crystal & space group & method & cell volume per atom [Å^3/atom] & observed \\
\hline
Hf2CO & P-3m1 & SevenNet-0 (machine-learned potential) & 12 & - \\
rhombohedral In & R-3m & DFT (PBEsol) & 26 & In (I4/mmm): volume 26.14 Å³/atom (diffraction) \\